| Formula | Symmetry | Case | Functional | Result | expt. |
|---|---|---|---|---|---|
| Ge2Pt3 | P-3m1, trigonal | in the Rh3Ge2 lattice | HSE06 hybrid DFT | calculated VBM–CBM gap 0.0 eV | - |
| Mo2Te8TiW | Pmm2, orthorhombic | - | r2SCAN meta-GGA | density of states N(E) averaged over approximately EF ± 0.4 eV 0.440 states/eV per atom | - |
| CaB2SiO6 | R-3 | - | r2SCAN meta-GGA | reciprocal of the direction-averaged inverse hole effective mass 2.689 m_0 | - |
| Ag2GeS3TeZn | Cm, monoclinic | - | r2SCAN meta-GGA | electron effective mass 0.14 m_0 | - |
| Cu2LaLuO2Se2 | P4mm, tetragonal | uniaxial [100] strain of -2.4%, laterally clamped | HSE06 hybrid DFT | calculated VBM–CBM gap 2.2 eV | - |
| Sn2TiV5 | P-4m2, tetragonal | - | HSE06 hybrid DFT | calculated VBM–CBM gap 0.0 eV | - |
| In2Se4Sr | I422, tetragonal | - | optB88-vdW | calculated VBM–CBM gap 1.5 eV | - |
| F2HTl | R-3m, rhombohedral | - | GLLB-SC | electron effective mass 0.69 m_0 | - |
| AgIr7 | P4/mmm | - | HSE06 hybrid DFT | average volume per atom 14 Å³ per atom | - |
| Cs2HfCl6 | Fm-3m | - | MS2 | calculated minimum direct band gap 4.541 eV | optical gap = 5.6 eV (powder, photoluminescence excitation maximum of the intrinsic 375 nm emission) |
| Nb3Zn | Pm-3m | - | PET-OMat-S (machine-learned potential) | lowest q = 0 optical phonon frequency ν_opt (minus sign if imaginary) 175.3 cm-1 | - |
| CaIr2Zr | P4/mmm, tetragonal | -1.5% (001) biaxial strain | GGA-PBEsol | strain energy 6.691 meV per atom; average in-plane normal stress (+ tensile, − compressive) -3.796 GPa | - |